Compound & Space group & System & expt. & Functional & Remark & Result \\
\hline
KNaH₂ & P4/mmm & (110) facet, 7.7 Å thick film & - & HSE & - & conduction band minimum below the vacuum level 0.63 eV \\
VNbO₄ & I-4m2 & (100) facet, 7.8 Å thick film & - & r²SCAN & - & magnetic moment per atom 0.33 μ_B/atom \\
CrNbC2 & P-6m2 & (11-20) surface, 7.3 Å film & - & GGA-PBE & doubtful & electron work function 3.84 eV \\
WGe₂ & I4/mmm & (100) facet, 8.3 Å thick film & - & r²SCAN & - & average nearest-neighbour interatomic distance 2.630 angstrom; extent of the slab's atomic coordinates along the surface normal 6.753 angstrom; shortest interatomic distance 2.547 angstrom \\
Ni3Sn4 & C2/m & - & - & r²SCAN & - & density of states within about 0.2 eV of the Fermi energy 0.409 states/eV per atom \\
Ge₅C & P3m1 & (11-20) facet, 7.5 Å thick film & - & GGA-PBEsol & - & ionization potential (IP) 4.53 eV \\
MgHg₂S₂Se & P3m1 & (11-20) facet, 8.4 Å thick film & - & PBE+D3(BJ) & - & conduction band minimum below the vacuum level 4.43 eV \\
TiSnSe₄ & P3m1 & - & - & PBE+D3(BJ) & - & cell length a 3.678 angstrom; cell length c 12.06 angstrom \\
MgCu₂O₃ & Pmmn & - & a = 4, b = 9.35, c = 3.19 Å (diffraction, on the paper's own axes) & GGA-PBEsol & - & cell length a 4.024 angstrom; b-axis lattice constant 9.312 angstrom; cell length c 3.181 angstrom \\
Ga₄TeSe₃ & - & freestanding sheet & - & HSE06@PBE & - & calculated bandgap energy 2.45 eV \\
VNiSi & P-62m & substitutional antimony on the silicon site (next to 6 Ni and 3 V), with 16.7% antimony & - & GGA-PBE & not the ground state & density of states within about 0.4 eV of the Fermi energy 0.938 states/eV per atom; spin polarization near the Fermi level 16.86 %; total magnetic moment per cell 4.67 μB; maximum local spin moment 0.696 μB \\
In3Ga3Sb2As4 & Cm & (010) surface, 19.2 Å film & - & r²SCAN & - & conduction band minimum below the vacuum level 4.19 eV \\
ilmenite-type NaNbO3 & R-3 & neutral Na vacancy, 40-atom cell, from the pure elements & - & GGA-PBE & doubtful: it includes the strain energy of another functional's geometry & defect formation enthalpy ΔHf 4.99 eV \\
WTe₂ & - & substitutional bismuth on the tungsten site in a sheet, 14.3% Bi-doped, at an in-plane biaxial strain of -0.75% & - & GGA-PBE & - & thickness excluding van der Waals radii 4.040 angstrom; ⟨dNN⟩ (dopant site, 6-fold coordination) 2.967 angstrom; relative change in area per atom 0.000 % \\
Ti₂SiGe & C2/m & (010) facet, 9.1 Å thick film & - & DFT-LDA & - & density of states within about 0.2 eV of the Fermi energy 0.933 states/eV per atom \\
pyrite-type PtP₂ & Pa-3 & - & a = 5.68 Å (C2 (pyrite type)) & GGA-PBEsol & - & cell length a 5.702 angstrom \\